Sn3SiGe4 (Cm), Al substituting for Sn (site 1 of 3), 1 in 12 by PBE => lattice parameter a 15.66 Å, b-axis lattice constant 4.271 Å, c-axis lattice parameter 7.360 Å, average distance from the dopant site to its 4 nearest neighbors 2.551 Å, relative change in volume per atom -1.597 %
Nb2CN (#123) by r²SCAN => lattice parameter a 3.144 Å, c-axis lattice parameter 4.446 Å, density 8.005 g/cm^3, mean NN distance 2.223 Å, average distance between Nb and its 6 nearest neighbours 2.223 Å
Pb2SSe (#166), arsenic atom occupying a sulfur lattice site (AsS), site fraction 1/7 by PBEsol => lattice parameter a 4.248 Å, c-axis lattice parameter 20.75 Å, average distance from the dopant site to its 6 nearest neighbors 2.951 Å, relative change in volume per atom -0.048 %
silver subfluoride (Ag2F) (P-3m1), H substituting for F, 25% H by r²SCAN => lattice parameter a 2.985 Å, c-axis lattice parameter 5.710 Å, average distance from the dopant site to its 6 nearest neighbors 2.433 Å, relative change in volume per atom -0.893 %
ThFe2CSi (Cmcm) by PBEsol => lattice parameter a 3.867 Å, b-axis lattice constant 10.57 Å, c-axis lattice parameter 6.693 Å, density 9.319 g/cm^3, mean NN distance 2.073 Å, smallest interatomic separation 1.779 Å; vs experiment: a = 3.863 Å (X-ray diffraction, on the paper's own axes)
WMo3Co4 (#187), platinum atom occupying a cobalt lattice site (PtCo) (next to 6 Co, 3 Mo and 3 W), x_Pt = 6.25% by PBE (remark: doubtful) => lattice parameter a 2.710 Å, c-axis lattice parameter 16.93 Å, average distance from the dopant site to its 12 nearest neighbors 2.709 Å, relative change in volume per atom 1.000 %
InGaAl2N4 (Cm), Si substituting for Al (site 2 of 4), 1 in 8 by r²SCAN => lattice parameter a 11.92 Å, b-axis lattice constant 3.213 Å, c-axis lattice parameter 11.24 Å, average distance from the dopant site to its 4 nearest neighbors 1.799 Å, relative change in volume per atom 0.257 %
ZrTa2C3 (#59) by PBE => lattice parameter a 3.213 Å, b-axis lattice constant 4.558 Å, c-axis lattice parameter 9.649 Å
calcium metatantalate (#136) by PBE => lattice parameter a 4.914 Å, c-axis lattice parameter 9.632 Å, density 7.112 g/cm^3, mean NN distance 2.036 Å, smallest interatomic separation 2.005 Å
Sb4S3Se3 (Pmc21), As substituting for Se (5-fold site), 1 in 12 by PBE+D3(BJ) => lattice parameter a 3.913 Å, b-axis lattice constant 11.05 Å, c-axis lattice parameter 11.33 Å, average distance from the dopant site to its 5 nearest neighbors 2.930 Å, relative change in volume per atom -0.614 %
cubic zinc monosulfide, oxygen atom occupying a sulfur lattice site (OS), site fraction 1/16 by r²SCAN => lattice parameter a 5.336 Å, average distance from the dopant site to its 4 nearest neighbors 2.046 Å, relative change in volume per atom -2.829 %
Pb4SnSe4Te (#160), bromine atom occupying a selenium lattice site (BrSe) (site 3 of 4), x_Br = 8.33% by PBEsol => lattice parameter a 4.325 Å, c-axis lattice parameter 54.46 Å, average distance from the dopant site to its 6 nearest neighbors 3.219 Å, relative change in volume per atom 1.016 %